compound, symmetry, case, measured, functional, remark, result
tetragonal barium molybdate, -, "substitutional Ti impurity at the Mo site, 1 in 4", -, r²SCAN, -, net spin moment of the cell 2 μB; largest spin moment on one atom 0.691 μB
KH3Cu2P2O8F2, No. 12, "neutral vacant P site, 36-atom cell", -, r2SCANh, -, computed widest gap near the Fermi level 2.183 eV; computed gap between filled and empty levels 1.281 eV; net spin moment of the cell 7 μB; largest spin moment on one atom 1.007 μB
MnFe6Co, No. 139, "neutral vacant Fe site (next to 2 Co, 4 Fe and 2 Mn), 32-atom cell, from the pure elements", -, GGA-PBEsol, -, defect formation energy 2.4 eV
ZrSnS3Se, Cm, -, -, rVV10, -, energy of formation -1.0 eV/atom
YRhInGa4, No. 123, -, -, TASK, -, density of states within about 0.4 eV of the Fermi level 0.254 states/eV per atom
V4Cr3, Cm, "(010) surface, 4.3 Å film", -, MS-PBEl, doubtful: it includes the strain energy of another functional's geometry, surface energy 3.2 J/m2
tetragonal potassium niobate, -, -, a = 3.997 Å (tetragonal perovskite), GGA-PBEsol, -, lattice constant a 3.970 Å; lattice constant c 4.067 Å
Ta2MoCrN4, No. 187, -, -, r²SCAN, -, computed band gap 0.0 eV
Co4AgSe8, No. 216, "(001) slab, 14.9 Å film", -, HSE, -, density of states within about 0.2 eV of the Fermi level 0.302 states/eV per atom
Ba2HfO4, No. 139, -, -, r²SCAN, -, energy of formation -3.4 eV/atom
TiTa3O6, No. 148, "neutral interstitial Ta, 40-atom cell", -, r²SCAN, -, net spin moment of the cell 1 μB; largest spin moment on one atom 0.489 μB
hcp silver, -, "substitutional Mn atom, 1 in 36", -, r²SCAN, doubtful, net spin moment of the cell 4.667 μB
La2Pt3AgSn4, No. 115, "neutral vacant Sn site (site 1 of 3), 30-atom cell, from the pure elements", -, r2SCAN+SOC, doubtful: it includes the strain energy of another functional's geometry, defect formation energy 2.1 eV
H4Al2Si2O9, No. 1, -, "volume 9.67 Å³/atom (2 K, diffraction)", PET-MAD-S 1.6+D3(BJ) (machine-learned potential), -, volume 10 Å³/atom
BaSrNi2Zn2Ge4, No. 21, -, -, GAM, -, volume 21 Å³/atom
Cd6SSeTe4, No. 156, "neutral vacant Cd site (site 6 of 6), 36-atom cell, from the pure elements", -, r²SCAN, -, defect formation energy 3.6 eV
CdInSbSe, -, "(11-20) thin film, about 9 Å thick (on the ordered crystal's own axes), with P for the outermost Sb", -, mTASK, -, electron affinity 3.4 eV
A15 Ta3Au, No. 223, -, -, HSE12s, -, density of states within about 0.4 eV of the Fermi level 0.922 states/eV per atom
Mg8Ru4AlIn3, No. 44, -, -, r²SCAN, -, volume 19 Å³/atom
Al4Si, I4/m, -, -, r²SCAN, -, energy of formation 0.1 eV/atom
FeSc2Si2, No. 71, -, -, r²SCAN, -, lattice constant a 3.864 Å; lattice constant b 4.957 Å; lattice constant c 8.299 Å; density 4.220 g/cm³; mean distance to the nearest neighbour 2.498 Å; mean distance from Si to its 10 nearest neighbours 2.645 Å
Rb3PoH, No. 166, "neutral interstitial Rb, 35-atom cell, from the pure elements", -, GGA-PBEsol, -, defect formation energy 2.0 eV
YFBr2, -, "neutral vacant Y site in a sheet, 36-atom cell, from the pure elements", -, GGA-PBEsol, -, defect formation energy 11.7 eV
Co2Ag3Al3, Cm, "(010) surface, 5.7 Å film", -, HSE03, doubtful: it includes the strain energy of another functional's geometry, surface energy 1.2 J/m2